Simulation summary

[PBEsol] magnetite (Fe₃O₄), Pb atom occupying a Fe lattice site (4-fold site), 4.17% Pb (remark: doubtful: the cells may be in different spin or electronic states, so their differences needn't come from the stated change): density of electronic states g(E) within roughly 0.4 eV on either side of the Fermi level = 0.545 states/eV per atom, spin polarization P close to the Fermi level = -54.62 %, net spin magnetic moment per cell = 37.91 μB, highest spin moment of any atom = 3.478 μB
[SevenNet-0 (machine-learned potential)] F₁₄In₂LuSc₃ (Imm2): speed of sound (shear waves, polycrystal) = 2.760 km s⁻¹, Debye temperature derived from elastic moduli = 368.9 K
[r2SCAN+D3(BJ)] β-O₅V₂ (P2₁/m), Li atom occupying a vanadium lattice site (4-fold site), 1 in 8: a-axis lattice constant = 6.305 Å, b-axis length = 3.565 Å, c = 7.047 Å, average distance from the impurity site to the 4 nearest atoms = 1.965 Å, per-atom volume change ΔV/V0 = 0.857 %
[PBEsol] C₃NbTa₂ (P3̄m1), (101̄0) slab, 8.2 Å film: WF = 4.3 eV
[r2SCAN] V2GaB (R3m): a-axis lattice constant = 2.958 Å, c = 19.61 Å, mass density = 6.117 g cm⁻³, mean NN distance = 2.226 Å, mean B–neighbor distance (6 nearest neighbors) = 2.070 Å
[PBEsol] MgHg2ZnS4 (R3m), (11-20) surface, 6.0 Å film: VBM depth below vacuum = 5.8 eV
[PBEsol] S₂Ti (I4₁/amd), Al atom occupying a Ti lattice site, 1 in 8: substitution energy = 2.1 eV
[LDA] NbWIrO9 (P3), neutral W interstitial, 36-atom cell, from the pure elements (remark: doubtful: it includes the strain energy of another functional's geometry): E_form = -6.8 eV
[PBEsol] Ca₂N₄SrW (Pmn2₁), Ag atom occupying a Sr lattice site, 1 in 4: substitution energy = 4.7 eV
[WC] Si₃Ta₅ (Fmmm), Pb atom occupying a Ta lattice site (11-fold site), 1 in 20 (remark: doubtful: it includes the strain energy of another functional's geometry): substitution energy = 4.5 eV
[r2SCAN+rVV10] Cd5HgSe4Te2 (Cm), neutral Te interstitial, 36-atom cell: calculated largest energy gap near the Fermi level = 0.430 eV, calculated electronic gap between occupied and empty levels = 0.430 eV
[LDA] full-Heusler AlCo₂Fe: density of electronic states g(E) within roughly 0.4 eV on either side of the Fermi level = 0.676 states/eV per atom, spin polarization P close to the Fermi level = -33.44 %, highest spin moment of any atom = 2.620 μB [lab value: CoFe0.5Al0.5 (Pm-3m): ordered moment 2.68 μB (film, 10 nm, for Fe, 300 K, XMCD sum rules)]
[vdW-DF2] Ca4Ir (Pm-3m), Au substituting for Ir, 1 in 8 (remark: doubtful: it includes the strain energy of another functional's geometry): substitution energy = -0.4 eV
[WC] Ba₃O₉Ru₂Sc (P3̄m1), Ca atom occupying a Ba lattice site (site 1 of 2), 1 in 6 (remark: doubtful: it includes the strain energy of another functional's geometry): substitution energy = 0.7 eV
[PBEsol] ordered TiAuAl₀.₅In₀.₅ (Amm2): volume = 17 Å^3/atom
[r2SCAN] AlB2-type B₂Ti (P6/mmm), Cr atom occupying a Ti lattice site, 12.5% Cr: a-axis lattice constant = 3.020 Å, c = 3.199 Å, average distance from the impurity site to the 12 nearest atoms = 2.357 Å, per-atom volume change ΔV/V0 = -1.088 %
[HSE06] CIn₂La₆O (Fm3̄m), Si atom occupying a C lattice site, 1 in 4 (remark: doubtful): substitution energy = 1.0 eV
[BLYP] Ba₆CuNi (P3̄1c) (remark: doubtful: it includes the strain energy of another functional's geometry): enthalpy of formation = 0.0 eV per atom
[PBEsol] PdPbF6 (R-3m), (11-20) surface, 3.7 Å film: VBM depth below vacuum = 7.9 eV
[r2SCAN] La2AgSi3 (P-6m2): density of electronic states g(E) within roughly 0.4 eV on either side of the Fermi level = 0.489 states/eV per atom
[evGW0@r2SCAN] ordered Pt₂AgSe₀.₅S₂.₅ (Cm): calculated band gap = 0.3 eV
[PBEsol] AgNi₃Sn₃ (Cm), (0 1 0) slab, 10.2 Å film: γ_surf = 1.2 J m⁻²
[PBEsol] AcCoOsO6 (P312), neutral O vacancy, 27-atom cell, from the pure elements (remark: doubtful): E_form = 3.2 eV
[PBEsol] AgCo₃Ni₂ (P6̄m2), (112̄0) slab, 3.8 Å film: density of electronic states g(E) within roughly 0.2 eV on either side of the Fermi level = 1.253 states/eV per atom, spin polarization P close to the Fermi level = -74.62 %, highest spin moment of any atom = 1.954 μB
[PBEsol+DMFT] FeGeHf (I4/mmm), (0 0 1) slab, 13.1 Å film: calculated band gap = 0.0 eV
[r2SCAN] LaPbO2Cl (P21/m), Ba substituting for La, 1 in 6: a-axis lattice constant = 7.015 Å, b-axis length = 4.142 Å, c = 8.319 Å, average distance from the impurity site to the 4 nearest atoms = 2.623 Å, per-atom volume change ΔV/V0 = 1.836 %
[r2SCAN+SOC] Al₄LaNb₂ (I4/mmm), neutral vacancy on the La sublattice, 28-atom cell: density of electronic states g(E) within roughly 0.4 eV on either side of the Fermi level = 0.655 states/eV per atom
[HSE12s] L21 AlCu₂Hf, neutral Cu antisite on the Al site, 32-atom cell: density of electronic states g(E) within roughly 0.4 eV on either side of the Fermi level = 0.216 states/eV per atom
[HISS] Co₂FePd₄Pt₂ (C2/m): magnetic moment per atom = 1.1 μB/atom
[vdW-DF2] SeTeU (Pnma): magnetic moment per atom = 0.7 μB/atom [lab value: saturation moment per atom 0.3 μB (PbCl2 type)]
[HSEsol+SOC] YRuAl11 (P-1), neutral N interstitial, 26-atom cell: density of electronic states g(E) within roughly 0.4 eV on either side of the Fermi level = 0.314 states/eV per atom
[SevenNet-l3i5 (machine-learned potential)] ordered Mg₀.₂₅Zn₀.₇₅Se₀.₂₅S₀.₂₅Te₀.₅ (C2): enthalpy of formation = -0.7 eV per atom